DFT results

La3In2 [Immm], -2.4% biaxial strain in the (010) plane by HSEsol+SOC → density of states N(E) averaged over approximately EF ± 0.2 eV 0.584 states/eV per atom, strain energy per atom 9.542 meV/atom, mean in-plane stress σ∥ (positive = tensile) -2.104 GPa
VRu2 [Immm] by GGA-PBEsol → bulk modulus B 291 GPa
HfNi2Ga [Fm-3m] by GGA-PBEsol → density of states N(E) averaged over approximately EF ± 0.2 eV 0.696 states/eV per atom, ⟨vF⟩ 3.612 10⁵ m/s
P2Te5 [C2/m] by DFT-LDA → heat of formation 0.15 eV per atom
PbSO [P21212] by r2SCAN+rVV10 → lowest zone-centre optic mode frequency (negative when imaginary) 22.87 1/cm
Sb2Se2Te [R-3m], at 6 GPa by r2SCAN+D4 → volume per atom 25.8 Å³ per atom; vs experiment: Sb2Se2Te (R3m) at ambient pressure: volume = 28.79 Å³/atom (diffraction)
HfSiO4 [P4/nbm] by HSE06+BSE → binding energy of the lowest Q = 0 exciton 0.852 eV, energy of the lowest optically active exciton 5.006 eV, refractive index n at 589 nm with electron-hole interaction 1.996
CdMg4S2Se3 [Imm2] by AM05 → conduction-band effective mass 0.20 m_0
SrTa2O6 [P-31m] by r2SCAN meta-GGA → computed band gap 4.89 eV; vs experiment: SrTa2O6 (orthorhombic, Pnma): band gap = 4.4 eV
ZnCdP4 [Pc], +3% shear strain between [010] and [001] by r2SCAN meta-GGA → nearest-neighbor distance averaged over all atoms 2.266 Å, shortest Zn–X distance (X in the first shell) 2.371 Å, distance from zinc to the furthest atom in its first coordination sphere 2.458 Å
NaSr2InI2Br4 [P1], at 2 GPa by GGA-PBEsol → lowest zone-centre optic mode frequency (negative when imaginary) 32.06 1/cm, direction-averaged optical dielectric constant 4.306, static refractive index n(0) averaged over directions 2.075
In2AlNAs2 [P3m1] by r2SCAN meta-GGA → D_calc 5.288 g/cc, nearest-neighbor distance averaged over all atoms 2.326 Å, a-axis length 3.945 Å, c 9.799 Å, N-site bond length averaged over the 4 nearest neighbours 2.299 Å